DFT results

- Ge$_5$Si (Imm2, orthorhombic), +0.5% biaxial strain in the (001) plane: SevenNet-0 (machine-learned potential) lowest q = 0 optical phonon frequency ν$_{opt}$ (minus sign if imaginary) 69.70 cm^-1
- cupric fluoride (Pbca, orthorhombic): r2SCAN+D3(BJ) (remark: doubtful) length of lattice vector c 5.487 angstrom
- PtOTe (P3m1, trigonal): rev-vdW-DF2 isotropic shear modulus μ (Hill approximation) 22.41 GPa, modulus of elasticity (Hill average) 62.94 GPa, C$_{11}$ 196.8 GPa, C$_{12}$ 95.56 GPa, C$_{13}$ 80.31 GPa, C$_{33}$ 120.3 GPa
- ordered W$_{0.5}$Mo$_{0.5}$S$_2$ (Pmma, orthorhombic), at 4 GPa: PBE+D3(BJ) a-axis lattice constant 11.66 angstrom, cell length b 3.119 angstrom, length of lattice vector c 5.404 angstrom, crystallographic density D$_x$ 6.897 g/cm3, mean nearest-neighbour distance 2.390 angstrom, d$_{min}$(S–first shell) 2.388 angstrom
- tungsten disulphide, atomically thin sheet, +1.5% biaxial strain in its plane: LDA CBM depth below vacuum 4.22 eV
- GaIn$_3$Te$_2$Se$_2$ (P3m1, trigonal), +1% uniaxial strain along [1-100]: PBE+D3(BJ) avg. transverse strain ε$_T$ -0.245 %
- wurtzite gallium(III) arsenide (P6$_3$mc, hexagonal), +2.4% biaxial strain in the (0001) plane, other dimensions held: PET-OMat-S+D3(BJ) (machine-learned potential) lowest q = 0 optical phonon frequency ν$_{opt}$ (minus sign if imaginary) 51.56 cm^-1
- alpha-quartz-type aluminum orthophosphate, -1.6% biaxial strain in the (11-20) plane: r²SCAN atomic volume 12.6 A^3/atom [experiment: unstrained AlPO4 (P3221): volume = 12.88 Å³/atom (298 K, diffraction)]
- InGaBi2 (P-4m2): PET-MAD-S 1.6 (machine-learned potential) heat of formation -0.05 eV atom⁻¹
- Ta3W3N4 (P4mm), +0.75% uniaxial strain along [001]: r²SCAN density of electronic states g(E) within roughly 0.2 eV on either side of the Fermi level 0.258 states/eV per atom, E(ε) − E(0) 0.808 meV/atom, applied uniaxial stress (σ > 0 for tension) 3.177 GPa
- SnZrSSe$_3$ (P3m1, trigonal), -2.4% biaxial strain in the (0001) plane: r2SCAN+D3(BJ) conduction-band effective mass 0.42 m0
- ordered Ge$_{1.5}$Si$_{1.5}$N$_4$ (C2, monoclinic), +1.5% biaxial strain in the (100) plane: GGA-PBEsol E(ε) − E(0) 4.317 meV/atom, ⟨σ$_∥$⟩ (tension positive) 4.492 GPa